| compound | symmetry | case | method | result | measured |
|---|---|---|---|---|---|
| tetragonal GeHfO8Zr2 | I-4 | -1% biaxial strain in the (001) plane | DFT-PBEsol | lattice constant a 4.942 Å; lattice constant c 10.48 Å; density 7.282 g/cm³; mean distance to the nearest neighbour 1.934 Å; shortest distance from Zr to its first shell of neighbours 2.027 Å; longest distance from Zr to its first shell of neighbours 2.206 Å | - |
| ScNbO4 | Cmmm | +1.5% uniaxial strain along [010] | DFT-PBE | lattice constant a 6.705 Å; lattice constant b 7.023 Å; lattice constant c 3.123 Å; density 4.559 g/cm³; mean distance to the nearest neighbour 2.010 Å; shortest distance from O to its first shell of neighbours 1.971 Å | - |
| WMoTe4 | - | sheet | DFT-PBE | lattice constant a 3.548 Å; lattice constant b 6.145 Å; mean distance to the nearest neighbour 2.731 Å; height between the outermost atoms 3.618 Å | - |
| orthorhombic BaMnO4Sc | Pnma | - | PBE+U | lattice constant a 6.528 Å; lattice constant b 6.139 Å; lattice constant c 12.37 Å | - |
| alpha-Si3N4 | P31c | +1.5% biaxial strain in the (11-20) plane | DFT-PBEsol | lattice constant a 7.843 Å; lattice constant c 5.720 Å; density 3.097 g/cm³; mean distance to the nearest neighbour 1.742 Å; shortest distance from Si to its first shell of neighbours 1.737 Å; longest distance from Si to its first shell of neighbours 1.769 Å | unstrained Si3N4 (α, P31c): a = 7.748, c = 5.617 Å (polycrystal, X-ray diffraction), density 3.2 g/cm³ (ceramic, hot pressed) |
| ZrTiSi2 | Pmm2 | - | DFT-PBE | lattice constant a 3.781 Å; lattice constant b 3.873 Å; lattice constant c 4.486 Å; density 4.936 g/cm³; mean distance to the nearest neighbour 2.708 Å | - |
| orthorhombic MoPt2Si3 | Pmc21 | - | DFT-r2SCAN | lattice constant a 3.493 Å; lattice constant b 9.206 Å; lattice constant c 5.500 Å; density 10.71 g/cm³; mean distance to the nearest neighbour 2.436 Å | a = 3.484, b = 9.151, c = 5.482 Å (293 K, diffraction, on the paper's own axes) |
| monoclinic LiO4V2 | P21/m | -1.5% uniaxial strain along [001] | DFT-PBE | lattice constant a 5.044 Å; lattice constant b 5.802 Å; lattice constant c 5.217 Å; density 3.761 g/cm³; mean distance to the nearest neighbour 1.925 Å; shortest distance from O to its first shell of neighbours 1.878 Å | - |